Simulation summary

Crystal & Symmetry & System & Theory & Remark & Result & observed \\
\hline
trigonal ZrWS2Te2 & P3m1 & on the lattice of TiWS2Te2 & r2SCAN+rVV10 & - & min. optical phonon freq. at Γ (imag. as negative) 24.93 cm^-1 & - \\
monoclinic Ga3AlPSb3 & Cm & - & mBEEF & doubtful & electron band mass 0.19 mₑ & - \\
monoclinic Zr2CoGe & P2_1/m & - & PBEsol & - & density of states N(E) averaged over approximately E_F ± 0.2 eV 0.928 states/eV per atom; Hill shear modulus 57.64 GPa; Young's modulus (Voigt–Reuss–Hill average) 152.7 GPa; Poisson's ratio (Voigt–Reuss–Hill average) 0.325; speed of sound (longitudinal, polycrystalline) 5.426 km s⁻¹; polycrystalline shear wave velocity 2.765 km s⁻¹ & - \\
InNbO4 & Cmcm & - & PBEsol & - & theoretical bandgap energy 3.2 eV & - \\
MgSc2Au & Fm-3m & - & r2SCAN+SOC & - & ΔE_f -0.5 eV atom⁻¹ & - \\
trigonal Mo4W5 & P-3m1 & +1.5% shear strain between [1-100] and [0001] & r2SCAN & - & theoretical bandgap energy 0.0 eV & - \\
tetragonal BaIn2Ga2 & I4/mmm & +2.4% biaxial strain in the (110) plane & HSE06 & - & theoretical bandgap energy 0.0 eV & - \\
cubic VW & Fd-3m & - & PBEsol+DMFT & - & maximum dynamically screened moment of a d shell in the paramagnetic state 0.209 Bohr magnetons; maximum equal-time d-shell moment 1.849 Bohr magnetons; quasiparticle mass renormalization 1.206 & - \\
cubic LaPt4Zn & F-43m & - & r2SCAN & - & ΔE_f -0.8 eV atom⁻¹ & - \\
monoclinic Pt5Ge & C2/m & - & PBEsol & - & average volume per atom 15 Å3/atom & - \\
orthorhombic La2Pt4ZnAg3 & C222 & -1% biaxial strain in the (100) plane & r2SCAN & - & maximum first-shell Zn–neighbour separation r_max 2.859 Å; out-of-plane strain ε_⊥ for the (100) orientation 1.143 % & - \\
orthorhombic Ni5Pb & Cmmm & on the lattice of Ni5Ge & PBEsol & - & min. optical phonon freq. at Γ (imag. as negative) 143.1 cm^-1 & - \\
orthorhombic SrZn2O3 & Immm & - & PBEsol & - & orientationally averaged effective hole mass (harmonic average) 1.003 mₑ; Hill shear modulus 57.36 GPa; Young's modulus (Voigt–Reuss–Hill average) 150.1 GPa; Poisson's ratio (Voigt–Reuss–Hill average) 0.308; speed of sound (longitudinal, polycrystalline) 5.848 km s⁻¹ & - \\
cubic In4BiSb3 & P-43m & +2.4% uniaxial strain along [001], other dimensions held & r2SCAN & - & E_strained − E_unstrained 3.700 meV per atom; uniaxial tensile stress (negative in compression) 1.380 GPa & - \\
monoclinic SnSi2Ge2O9 & C2 & - & MACE-MPA-0 (machine-learned potential) & - & Γ-point frequency of the computational cell's topmost phonon branch 1042 cm^-1; mixing enthalpy with respect to C2 SnGe4O9 and C2 SnSi4O9 -18.63 meV per atom & - \\
CrMnAl & I4mm & - & HSE06 & - & min. optical phonon freq. at Γ (imag. as negative) 255.5 cm^-1 & - \\
rock-salt ScS & Fm-3m & -2.25% uniaxial strain along [001], other dimensions held & r2SCAN & without LO-TO splitting & highest phonon wavenumber at q = 0 (without LO–TO splitting) 364 cm^-1 & - \\
orthorhombic Co4CuAgAl2 & Cmmm & +4.5% biaxial strain in the (001) plane & r2SCAN & - & min. optical phonon freq. at Γ (imag. as negative) 69.77 cm^-1 & - \\
hexagonal AuSn & P-6m2 & - & LDA & - & average volume per atom 23 Å3/atom & AuSn (P63/mmc): volume 22.35 Å³/atom (diffraction) \\
cubic Ti6PtAl & Pm-3 & - & r2SCAN & - & theoretical bandgap energy 0.0 eV & - \\
tetragonal MnPtNi2 & I-4m2 & - & HSE06 & - & density of states N(E) averaged over approximately E_F ± 0.4 eV 0.337 states/eV per atom; spin polarisation in the vicinity of the Fermi level -33.62 %; maximum atom-resolved spin moment 4.265 Bohr magnetons & - \\
orthorhombic Mg3ZnO4 & Cmmm & -2% biaxial strain in the (001) plane & PET-MAD-S 1.6 (machine-learned potential) & - & direction-averaged lattice contribution to the thermal conductivity at room temperature 22.63 W/mK; average κ_L at room temperature (isotopically pure) 23.86 W/mK & - \\
rhombohedral TiTa4 & R-3m & - & HISS & - & average volume per atom 18 Å3/atom & - \\
monoclinic La6Al3Ga2Ge & C2 & - & r2SCAN & doubtful: the cell and its end members may not have kept one structure & mixing enthalpy with respect to Amm2 La2AlGa and Amm2 La2AlGe -1.626 meV per atom & - \\